TiO2(B) (space group C2/m), -0.5% uniaxial strain along [100] | r²SCAN | lattice constant a 12.15 Å | lattice constant b 3.750 Å | lattice constant c 6.565 Å | density 3.706 g/cm³ | mean distance to the nearest neighbour 1.856 Å | shortest distance from O to its first shell of neighbours 1.770 Å; vs lab value: TiO2 (C2/m): a = 12.179, b = 3.741, c = 6.525 Å (powder, diffraction, on the paper's own axes); unstrained TiO2 (TiO2(B), monoclinic, C2/m): density 3.73 g/cm³
Nb7Co6 mu phase, uniaxial strain ∥ [11-20]: +0.5% | r²SCAN | lattice constant a 4.955 Å | lattice constant c 25.80 Å | density 9.088 g/cm³ | mean distance to the nearest neighbour 2.528 Å | shortest distance from Nb to its first shell of neighbours 2.499 Å | longest distance from Nb to its first shell of neighbours 3.154 Å
trigonal Ga3PAsSb (space group P3m1) | r²SCAN | lattice constant a 4.070 Å | lattice constant c 39.93 Å | density 5.066 g/cm³ | mean distance to the nearest neighbour 2.440 Å
Ti2Rh (space group I4/mmm), -1.5% uniaxial strain along [001] | r²SCAN | lattice constant a 3.063 Å | lattice constant c 9.663 Å | density 7.278 g/cm³ | mean distance to the nearest neighbour 2.671 Å | shortest distance from Rh to its first shell of neighbours 2.671 Å | longest distance from Rh to its first shell of neighbours 2.671 Å; vs lab value: unstrained Ti2Rh (MoSi2 type, I4/mmm): a = 3.078, c = 9.882 Å; unstrained Ti2Rh (phase not stated): density 6.76 g/cm³
Na2SiSe3 (space group Cmc21), -0.5% biaxial strain in the (001) plane | HSE | lattice constant a 13.52 Å | lattice constant b 8.053 Å | lattice constant c 6.102 Å | density 3.110 g/cm³ | mean distance to the nearest neighbour 2.464 Å | shortest distance from Na to its first shell of neighbours 2.903 Å
Ag2Cu4Pt (space group Imm2) | r²SCAN | lattice constant a 2.762 Å | lattice constant b 3.602 Å | lattice constant c 19.40 Å | density 11.44 g/cm³ | mean distance to the nearest neighbour 2.578 Å | shortest distance from Ag to its first shell of neighbours 2.649 Å
monoclinic ZrScCu2Si2 (space group P2_1/m) | r²SCAN | lattice constant a 6.521 Å | lattice constant b 3.958 Å | lattice constant c 7.207 Å | density 5.702 g/cm³ | mean distance to the nearest neighbour 2.508 Å | β of the conventional cell 90.20 °
monoclinic Cd3Zn2Te5 (space group Cm) | r²SCAN | lattice constant a 14.97 Å | lattice constant b 4.495 Å | lattice constant c 11.05 Å | density 5.668 g/cm³ | mean distance to the nearest neighbour 2.705 Å | β of the conventional cell 119.4 °
rhombohedral SrB2PtO6 (space group R-3) | HSE | lattice constant a 4.856 Å | lattice constant c 16.90 Å | density 5.778 g/cm³ | mean distance to the nearest neighbour 1.552 Å | shortest distance from Pt to its first shell of neighbours 2.000 Å | longest distance from Pt to its first shell of neighbours 2.000 Å
orthorhombic Nb2WMoSe8 (space group Pmm2), uniaxial strain ∥ [100]: +0.75% | r2SCAN+D3(BJ) | lattice constant a 3.405 Å | lattice constant b 12.90 Å | lattice constant c 5.840 Å | density 7.104 g/cm³ | mean distance to the nearest neighbour 2.560 Å | shortest distance from Nb to its first shell of neighbours 2.577 Å
LaCuO3 (space group R-3c), -0.5% biaxial strain in the (0001) plane | r²SCAN | lattice constant a 5.469 Å | lattice constant c 13.22 Å | density 7.288 g/cm³ | mean distance to the nearest neighbour 2.048 Å | shortest distance from Cu to its first shell of neighbours 1.943 Å | longest distance from Cu to its first shell of neighbours 1.943 Å; vs lab value: unstrained LaCuO3 (trigonal, R-3c): a = 5.499, c = 13.217 Å
hexagonal Mn2Ge (space group P6_3/mmc) | GGA-PBEsol | lattice constant a 4.115 Å | lattice constant c 4.987 Å | density 8.288 g/cm³ | mean distance to the nearest neighbour 2.415 Å | shortest distance from Ge to its first shell of neighbours 2.376 Å | longest distance from Ge to its first shell of neighbours 2.683 Å
triclinic C10H14N4O3 (space group P-1) | rVV10 | lattice constant a 4.693 Å | lattice constant b 8.550 Å | lattice constant c 14.69 Å | density 1.385 g/cm³ | mean distance to the nearest neighbour 1.104 Å | shortest distance from H to its first shell of neighbours 0.975 Å
trigonal WNb2S4Se2 (space group P3m1), +4.5% (0001) biaxial strain | r2SCAN+D3(BJ) | lattice constant a 3.470 Å | lattice constant c 18.87 Å | density 5.534 g/cm³ | mean distance to the nearest neighbour 2.526 Å | shortest distance from W to its first shell of neighbours 2.567 Å | longest distance from W to its first shell of neighbours 2.568 Å
triclinic C4H10N4O2 (space group P-1), under 4 GPa pressure | HSE06+D3 | lattice constant a 4.862 Å | lattice constant b 7.488 Å | lattice constant c 8.482 Å | density 1.712 g/cm³ | mean distance to the nearest neighbour 1.085 Å | shortest distance from N to its first shell of neighbours 1.007 Å; vs lab value: C4H10N4O2 (P-1): a = 5.112, b = 7.944, c = 9.247 Å (295 K, X-ray diffraction, on the paper's own axes)
monoclinic LiY2RuO6 (space group C2/m), under 5 GPa pressure | HSE | lattice constant a 9.408 Å | lattice constant b 5.266 Å | lattice constant c 5.342 Å | density 5.827 g/cm³ | mean distance to the nearest neighbour 1.979 Å | shortest distance from O to its first shell of neighbours 1.918 Å
orthorhombic SnGeSeTe (space group Pmmm), under 2 GPa pressure | r²SCAN | lattice constant a 5.940 Å | lattice constant b 5.945 Å | lattice constant c 5.946 Å | density 6.293 g/cm³ | mean distance to the nearest neighbour 2.970 Å | shortest distance from Sn to its first shell of neighbours 2.970 Å
rhombohedral Cs2Fe3SnF12 (space group R-3m) | PBE+U | lattice constant a 7.563 Å | lattice constant c 19.72 Å
monoclinic CsKTi2O12I2 (space group C2), +1.6% (001) biaxial strain | HSE | lattice constant a 14.11 Å | lattice constant b 9.092 Å | lattice constant c 5.113 Å | density 3.912 g/cm³ | mean distance to the nearest neighbour 2.000 Å | shortest distance from K to its first shell of neighbours 2.931 Å
monoclinic FeCo3Zn3O8 (space group C2/m) | PBE+U | lattice constant a 10.45 Å | lattice constant b 6.066 Å | lattice constant c 6.021 Å | β of the conventional cell 124.9 °
rhombohedral CH6BF4N3 (space group R3m), under 2 GPa pressure | HSE06+D3 (remark: doubtful: the pseudopotential, basis or grid may have caused an error) | lattice constant a 7.285 Å | lattice constant c 7.987 Å | density 1.993 g/cm³ | change in volume -8.878 %; vs lab value: CH6BF4N3 (R3m) at ambient pressure: a = 7.452, c = 9.105 Å (diffraction)
orthorhombic PbCd3SeTe3 (space group Pmm2), -0.5% (001) biaxial strain | HSE | lattice constant a 4.687 Å | lattice constant b 9.207 Å | lattice constant c 6.750 Å | density 5.737 g/cm³ | mean distance to the nearest neighbour 2.793 Å | shortest distance from Se to its first shell of neighbours 2.687 Å
hexagonal-diamond Ge (space group P63/mmc), +4.5% biaxial strain in the (11-20) plane | r²SCAN | lattice constant a 4.119 Å | lattice constant c 6.902 Å | density 4.901 g/cm³ | mean distance to the nearest neighbour 2.490 Å | shortest distance from Ge to its first shell of neighbours 2.490 Å | longest distance from Ge to its first shell of neighbours 2.566 Å; vs lab value: Ge (P63/mmc): a = 3.986, c = 6.577 Å (nanostructure, synchrotron X-ray diffraction); unstrained Ge (diamond, Fd-3m): density 5.32 g/cm³ (298 K)
triclinic CaZrSiGeO7 (space group P1) | HSE | lattice constant a 4.787 Å | lattice constant b 5.593 Å | lattice constant c 5.590 Å | density 4.000 g/cm³ | mean distance to the nearest neighbour 1.764 Å
Li2CrBr4 (space group C2/m), -0.8% biaxial strain in the (010) plane | HSE | lattice constant a 7.885 Å | lattice constant b 10.78 Å | lattice constant c 3.937 Å | density 3.833 g/cm³ | mean distance to the nearest neighbour 2.596 Å | shortest distance from Li to its first shell of neighbours 2.699 Å
tetragonal BAlPSb (space group P-4m2) | r²SCAN | lattice constant a 3.740 Å | lattice constant c 11.07 Å | density 4.084 g/cm³ | mean distance to the nearest neighbour 2.250 Å
trigonal Al3B3Sb4As2 (space group P3m1), -2.4% (0001) biaxial strain | r²SCAN | lattice constant a 3.828 Å | lattice constant c 19.87 Å | density 4.939 g/cm³ | mean distance to the nearest neighbour 2.326 Å | shortest distance from Al to its first shell of neighbours 2.395 Å | longest distance from Al to its first shell of neighbours 2.667 Å
rhombohedral Y5C (space group R-3m), uniaxial strain ∥ [1-100]: +1.2% | r²SCAN | lattice constant a 3.631 Å | lattice constant c 45.37 Å | density 4.426 g/cm³ | mean distance to the nearest neighbour 3.027 Å | shortest distance from C to its first shell of neighbours 2.478 Å | longest distance from C to its first shell of neighbours 2.497 Å
Pd5Ag (space group C2/m), +1% biaxial strain in the (001) plane | r²SCAN | lattice constant a 4.883 Å | lattice constant b 8.423 Å | lattice constant c 4.809 Å | density 11.47 g/cm³ | mean distance to the nearest neighbour 2.765 Å | shortest distance from Pd to its first shell of neighbours 2.765 Å
tetragonal FePd2Ni5 (space group I4/mmm), under 1.5 GPa pressure | GGA-PBEsol | lattice constant a 3.636 Å | lattice constant c 13.96 Å | density 10.11 g/cm³ | mean distance to the nearest neighbour 2.467 Å
CaAu5Si2 (space group Immm), +0.5% uniaxial strain along [010] | r²SCAN | lattice constant a 4.252 Å | lattice constant b 7.172 Å | lattice constant c 9.997 Å | density 11.78 g/cm³ | mean distance to the nearest neighbour 2.510 Å | shortest distance from Ca to its first shell of neighbours 3.308 Å
orthorhombic V3B4 (space group Immm), uniaxial strain ∥ [001]: -3% | r²SCAN | lattice constant a 2.978 Å | lattice constant b 3.055 Å | lattice constant c 12.77 Å | density 5.606 g/cm³ | mean distance to the nearest neighbour 1.929 Å | shortest distance from B to its first shell of neighbours 1.685 Å; vs lab value: V3B4 (Immm): a = 2.986, b = 3.03, c = 13.18 Å (diffraction, on the paper's own axes); unstrained V3B4 (Immm): density 5.427 g/cm³ (X-ray density)